First-principles data

PtTe (Fm-3m) was studied in PBEsol, where its DOS within ~0.2 eV of E_F equals 0.529 states/eV per atom and its average Fermi velocity equals 11.33 10⁵ m/s.
kieserite-type MgH2SeO5 (C2/c) (-3% uniaxial strain along [010]) was studied in PET-OMat-S (machine-learned potential), where its elastic strain energy equals 1.817 meV atom⁻¹ and its uniaxial normal stress (compression negative) equals -1.701 GPa.
LiCo2S2O2 (Cm) was studied in PBEsol (remark: doubtful), where its DOS within ~0.4 eV of E_F equals 0.575 states/eV per atom.
Within r2SCAN, a free-standing 2D crystal of SnS2 (tin disulfide) (lattice parameters set to PtS2 values) is found to have a calculated band gap of 1.9 eV.
Ti3MoAl8 (Imm2) (+3% biaxial strain parallel to (001)) was studied in PBEsol, where its maximum distance from Ti to its first-shell neighbors equals 3.001 Å and its strain along the (001) plane normal equals -2.457 %.
Within PBE, VWN2Se2 (P4/mmm) (-3% biaxial strain parallel to (001)) (remark: doubtful: the average over energy may be far from the value at the Fermi level itself, and can even change the other way) is found to have a DOS within ~0.2 eV of E_F of 0.656 states/eV per atom and a spin polarization near the Fermi level of 13.38 %.
MgCdZnS3 (P3m1) was studied in MACE-MPA-0 (machine-learned potential), where its bulk elastic modulus equals 57 GPa.
Within PBEsol, orthorhombic platinum silicide (-2.4% biaxial strain parallel to (001)) is found to have an atomic volume of 15 Å3/atom. As measured, unstrained PtSi (Pnma) has a volume of 14.95 Å³/atom (diffraction).
A15 Nb3Sb (+2% biaxial strain parallel to (111)) was studied in optB88-vdW, where its DOS within ~0.2 eV of E_F equals 0.637 states/eV per atom.
Within GFN1-xTB (tight binding), ReMo3SSe7 (P3m1) (remark: doubtful: it relaxed to a cell whose proportions differ from the given one's by over 8%) is found to have an atomic volume of 20 Å3/atom.
WTeMo2O12 (P4) was studied in PET-OMat-S (machine-learned potential), where its atomic volume equals 14 Å3/atom.
Within PBEsol, ordered Mg0.5Zn0.5O (Ima2) (+0.75% [010] uniaxial strain) is found to have an electron effective mass of 0.25 m₀.